Calculated properties

Compound	Space group	Case	expt.	Method	Remark	Result
Mn2Co3NiAu2N	Fmm2	-	-	DFT-LDA	-	DOS within ~0.2 eV of EF 0.881 states/eV per atom; spin polarization ratio near the Fermi energy -33.79 %; largest local spin magnetic moment μ_spin 2.935 μ_B
Ta-Au compound Ta5Au	C2/m	-	-	r2SCAN meta-GGA	-	average distance from the Ta site to its 14 nearest neighbors 3.042 Å
CdMn3Se2Te2	R3m	-	-	HSE06 hybrid DFT	not the ground state	ΔEf -0.80 eV atom⁻¹
EuFCl	P4/nmm	uniaxially strained by +1% along [001]	-	TASK	-	largest local spin magnetic moment μ_spin 6.629 μ_B
lithium zinc titanium oxide Li2ZnTi3O8	P213	(001) in-plane biaxial strain of +0.8%	-	r2SCAN meta-GGA	-	strain energy per atom 0.755 meV atom⁻¹; mean in-plane stress (negative in compression) 1.474 GPa
ordered WSi1.5Ge0.5	Amm2	uniaxially strained by +1.2% along [100]	-	BLYP	-	DOS within ~0.2 eV of EF 0.105 states/eV per atom
Pd-Au-In compound Pd2AuIn	P4/mmm	-	-	r2SCAN meta-GGA	-	volumetric mass density 13.05 g/cm³; avg. NN distance rNN 2.839 Å; lattice constant a 4.149 Å; unit cell dimension c 3.878 Å; average distance from the Pd site to its 12 nearest neighbors 2.871 Å
zirconium germanide ZrGe2	P4/nmm	-	ZrGe2 (Cmcm): volume 17.78 Å³/atom (diffraction)	DFT (PBEsol)	-	cell volume per atom 18.6 Å^3/atom
ScCr4C4	I4/m	-0.5% uniaxial strain along [110]	-	PET-OMat-S (machine-learned potential)	-	cell volume per atom 10.2 Å^3/atom
Co-Pd compound CoPd2	Pnma	-	-	EAM (force field)	-	incompressibility 202 GPa
titanium cobalt germanide TiCo6Ge6	P6/mmm	uniaxially strained by -1.5% along [0001]	-	HSE06 hybrid DFT	-	DOS within ~0.4 eV of EF 0.241 states/eV per atom
ordered InP0.25As0.25Sb0.5	C2	-	-	r2SCANh	doubtful: it includes the strain energy of another functional's geometry	ΔE relative to the I-42m configuration -20.97 meV atom⁻¹
molybdenum manganese iridium germanide MoMnIrGe	F-43m	uniaxially strained by +2% along [001]	-	DFT-LDA	-	magnetic moment 0.54 Bohr magnetons per atom
lanthanum yttrium silver oxide LaY3Ag4O4	I4mm	(100) in-plane biaxial strain of +2%	-	AM05	-	DOS within ~0.4 eV of EF 0.255 states/eV per atom
ordered Cu3Sn0.5Ge0.5	P4/mmm	-	-	DFT (PBEsol)	-	incompressibility 138 GPa
titanium manganese selenide TiMn2Se6	P-3m1	-	-	DFT-LDA	-	magnetic moment 0.64 Bohr magnetons per atom
copper tin sulfide Cu2SnS3	Immm	-	-	TASK	-	DOS within ~0.2 eV of EF 0.507 states/eV per atom
Ni4Cu5Al3	P3m1	-	-	HISS+SOC	-	DOS within ~0.4 eV of EF 0.289 states/eV per atom
zirconium vanadium carbide ZrV2C2	Immm	-	-	DFT (PBEsol)	without LO-TO splitting	ω_max(Γ) 704 1/cm
L12 LaSn3	-	-	-	r2SCAN meta-GGA	doubtful	DOS within ~0.2 eV of EF 0.560 states/eV per atom
palladium copper phosphide Pd5CuP	P4/mmm	-	-	r2SCAN meta-GGA	-	ΔEf -0.33 eV atom⁻¹
cesium zinc phosphide CsZnP	P-6m2	-2.4% uniaxial deformation along [1-100], cell otherwise fixed	-	r2SCAN0+SOC	-	calculated direct band gap 2.287 eV; strain energy per atom 5.448 meV atom⁻¹; σ_uniaxial (tensile > 0) -2.633 GPa
La5OsSe4	I4/m	-	-	HSE06 hybrid DFT	-	ΔEf -1.77 eV atom⁻¹
CsCl-type CuZr	-	+4.5% uniaxial deformation along [111], cell otherwise fixed	-	WC	-	DOS within ~0.2 eV of EF 1.417 states/eV per atom; mean Fermi velocity ⟨vF⟩ 2.882 10⁵ m/s; strain energy per atom 19.86 meV atom⁻¹; σ_uniaxial (tensile > 0) 7.637 GPa